Calculated properties

LiSr2ScB4O10 in P21/c, no. 14 by r2SCAN -> volume per atom 11.1 Å3/atom; vs measured: volume = 11.08 Å³/atom (diffraction)
NdZnSbO in P4/nmm, no. 129 by HSE06 (remark: 4f levels left out) -> computed band gap 0.82 eV
Na4Tb3BiS8 in R-3m, no. 166 by r2SCAN -> Tb–S nearest-neighbor distance 2.76 angstrom, Bi–S nearest-neighbor distance 2.81 angstrom, Na–S nearest-neighbor distance 2.89 angstrom
Ba5Ge2Te2 in Cmce, no. 64 by r2SCAN+rVV10 -> Te 5s orbital occupancy per atom 1.9, VBM-referenced center of mass of the occupied Te 5s partial DOS -11.35 eV, Te 5p orbital occupancy per atom 5.4, VBM-referenced center of mass of the occupied Te 5p partial DOS -3.12 eV
C8H12ClN3O3S in P21, no. 4 by r2SCAN+rVV10 -> mean net atomic charge of C from Bader analysis 0.67 e, mean net atomic charge of H from Bader analysis 0.24 e, mean net atomic charge of O from Bader analysis -1.17 e, mean net atomic charge of N from Bader analysis -1.31 e, mean net atomic charge of S from Bader analysis 0.00 e, mean net atomic charge of Cl from Bader analysis -0.76 e
CrCoIr6 in P-6m2, no. 187 by r2SCAN -> 400–700 nm absorption cross section per volume of a sphere in water in the small-particle limit 7.3 μm²/μm³, 700–1350 nm absorption cross section per volume of a sphere in water in the small-particle limit 3.1 μm²/μm³
Sr2Pd3Sn4Bi in P-4m2, no. 115 by r2SCAN -> interband contribution to ε_2 at 0.5 eV 72, interband contribution to ε_2 at 0.75 eV 52, interband contribution to ε_2 at 1 eV 38, interband contribution to ε_2 at 1.25 eV 25, interband contribution to ε_2 at 1.5 eV 23, interband contribution to ε_2 at 2 eV 14
Gd3CI3 in P21/m, no. 11 by r2SCAN+rVV10 -> K/G 1.39, compressional wave velocity 3.15 km s⁻¹, shear wave velocity 1.91 km s⁻¹, Debye sound velocity v_D 2.11 km s⁻¹, Debye temperature 205 K, minimum lattice thermal conductivity κ_min 0.41 W/(m K)
C18H18Cl2N2O2 in P-1 by r2SCAN+rVV10 -> C 2p orbital occupancy per atom 2.8, VBM-referenced center of mass of the occupied C 2p partial DOS -5.59 eV, H 1s orbital occupancy per atom 0.6, VBM-referenced center of mass of the occupied H 1s partial DOS -7.06 eV, O 2p orbital occupancy per atom 4.7, VBM-referenced center of mass of the occupied O 2p partial DOS -5.48 eV
AuSb(PO4)2 in C2/m, no. 12, 121Sb Mössbauer spectroscopy by r2SCAN -> Sb isomer shift δ (vs. InSb) 9.84 mm/s, eQV_zz(Sb) 2.10 mm/s, V_zz(Sb) -4.80 ×10²¹ V/m², η_Q(Sb) 0.39
SrNiGeSi2 in I4mm, no. 107 by r2SCAN -> CIELAB lightness L* 77, CIELAB red-green coordinate a* 0.00, colour coordinate b* -4, CIELAB chroma 4
La4NiBi2 in I4/mmm by r2SCAN+rVV10 -> real part of the relative permittivity at 633 nm 8.4, absorptive part ε_2 of the complex permittivity for 633 nm light 13
Li4InOsO6 in C2, no. 5 by r2SCAN -> net magnetization 0.00 μB per atom
Tl3VSb3Se8 in R-3m, no. 166 by r2SCAN+rVV10 -> DOS(E_F) 0.21 per eV per atom
Cr2Sb3 in C2/m, no. 12 by r2SCAN -> Cr–Sb nearest-neighbor distance 2.72 angstrom
LaCo3O6 in C2/m, no. 12 by r2SCAN+U -> 11 component of the elastic stiffness tensor in Voigt notation 333 GPa, 12 component of the elastic stiffness tensor in Voigt notation 90.4 GPa, 13 component of the elastic stiffness tensor in Voigt notation 85.0 GPa, 22 component of the elastic stiffness tensor in Voigt notation 335 GPa, 23 component of the elastic stiffness tensor in Voigt notation 87.9 GPa, 33 component of the elastic stiffness tensor in Voigt notation 277 GPa
TiTaC in C2/m by r2SCAN -> 46 component of the elastic stiffness tensor in Voigt notation -4.4 GPa
Sr3ZrSi2O9 in P21/c, no. 14 by r2SCAN -> ΔE_hull 0.0 meV/atom, cohesive energy 6.44 eV atom⁻¹, mass density 4.27 g/cm3
Ba2Bi3 in Immm, no. 71 by r2SCAN+rVV10 -> 400–700 nm absorption cross section per volume of a sphere in water in the small-particle limit 14 μm²/μm³, 700–1350 nm absorption cross section per volume of a sphere in water in the small-particle limit 3.3 μm²/μm³
UNp2O6 in Immm by r2SCAN+U -> local magnetic moment on U 1.68 μ_B, local magnetic moment on Np 2.70 μ_B
C12H10Cl2N2 in P-1, no. 2 by r2SCAN+rVV10 -> K/G 2.73, compressional wave velocity 3.43 km s⁻¹, shear wave velocity 1.70 km s⁻¹, Debye sound velocity v_D 1.91 km s⁻¹, Debye temperature 265 K, minimum lattice thermal conductivity κ_min 0.83 W/(m K)
C10H11Br3N4NiO in P-1 by r2SCAN+rVV10 -> formation energy from the elements -0.19 eV atom⁻¹
La2Rh4Ge3P in P-4m2, no. 115 by r2SCAN -> spectral width of the hyperbolic regime 0.00 eV, mean imaginary part of the interband dielectric function from 800 to 2500 nm 34
Sr2Pd2Si in Fdd2, no. 43 by r2SCAN -> real part of the relative permittivity at 633 nm -4.3, absorptive part ε_2 of the complex permittivity for 633 nm light 15